First-principles data

Formula, Symmetry, System, Functional, Volume [A^3/atom], experimental value
ordered RhCd0.5Hg1.5, "Cmmm, #65", under uniaxial strain of -3% in the [010] direction, DFT (PBEsol), 17.3, -
GaIn5P2Sb4, "Cm, #8", -, PET-MAD-S 1.6 (machine-learned potential), 30.6, -
AgAsO2, "P2_1/m, #11", -, SevenNet-0 (machine-learned potential), 16.3, -
zinc blende HgSe, "F-43m, #216", -, SCAN, 29.1, volume 28.15 Å³/atom (diffraction)
PtRhZr, "P6_3/mmc, #194", -, hybrid DFT (HSE06), 16.4, -
full-Heusler InNi2Ti, -, -, DFT (PBEsol), 13.8, -
Ca2Os2SiGeC, Cm, -, PET-OMat-S (machine-learned potential), 18.0, -
InScY4Sb6, Cm, -, MACE-MPA-0 (machine-learned potential), 35.7, -
InLiRb2F6, "Fm-3m, #225", -, N12, 14.7, -
AgMn3As, "P-4m2, #115", -, DFT (LDA), 17.1, -
ordered Sn0.75Ge0.25O2, "P-4m2, #115", -2% biaxial strain parallel to (110), DFT (PBEsol), 12.7, -
CdCu2SiSe2Te2, "C2, #5", -, DFT (PBEsol), 24.5, -
wurtzite AlAs, P63mc, -, DFT (r2SCAN), 22.9, AlAs (F-43m): volume 22.67 Å³/atom (diffraction)
ordered Cd0.5Hg0.5Sn0.5Si0.5Bi2, "I-4, #82", -, hybrid DFT (HSE06), 35.9, -
Ag3CuBa2O4, "C2/m, #12", -, DFT (r2SCAN), 18.0, -
CoRh3, "Pm-3m, #221", -, OFR2, 13.0, -